First-principles data

When LiMn2O4 (I41/amd) is calculated with r2SCAN meta-GGA, the volume is 9.8 Å^3/atom. In the lab, LiMn2O4 (Fd-3m) shows a volume of 9.98 Å³/atom (diffraction).

We ran DFT (PBE) on Na4SnTe4 (P-421c, no. 114) and found that its volume is 34.7 Å^3/atom. As measured, Na4SnTe4 (P212121) has a volume of 32.46 Å³/atom (diffraction).

When FeAlTa2O8 (P2/m, no. 10) is calculated with r2SCAN+U, the volume is 10.7 Å^3/atom.

When monoclinic AlNbO4 is calculated with DFT (PBE), the volume is 12.1 Å^3/atom.

When RbTiTe2 (R3m, no. 160) is calculated with r2SCAN meta-GGA, the volume is 32.6 Å^3/atom.

We ran DFT-LDA on Bi2O2S (I4/mmm) and found that its volume is 16.9 Å^3/atom.

When KNaSn4As4 (P-6m2, no. 187) is calculated with r2SCAN meta-GGA, the volume is 27.4 Å^3/atom.

When LiVH2 (C2/m, no. 12) is calculated with r2SCAN meta-GGA, the volume is 7.7 Å^3/atom.

We ran r2SCAN meta-GGA on K4MgTe3O12 (Im-3m, no. 229) and found that its volume is 12.5 Å^3/atom.

We ran r2SCAN meta-GGA on NH4Sn2I5 (I222, no. 23) and found that its volume is 37.2 Å^3/atom.

When LaAg2F9 (P4/nbm, no. 125) is calculated with r2SCAN meta-GGA, the volume is 18.4 Å^3/atom.

We ran r2SCAN+rVV10 on HgCl (C2/c, no. 15) and found that its volume is 26.8 Å^3/atom. As measured, HgCl (I4/mmm) has a volume of 27.35 Å³/atom (diffraction).

We ran r2SCAN+rVV10 on KTl3Cl4 (Pm-3m, no. 221) and found that its volume is 31.8 Å^3/atom.

When Nb2Pd2In (P4/mbm, no. 127) is calculated with r2SCAN meta-GGA, the volume is 17.7 Å^3/atom.

We ran r2SCAN meta-GGA on VNiB2 (Pnma, no. 62) and found that its volume is 8.6 Å^3/atom.

When Li3Fe2O5 (P-1, no. 2) is calculated with r2SCAN+U, the volume is 8.8 Å^3/atom.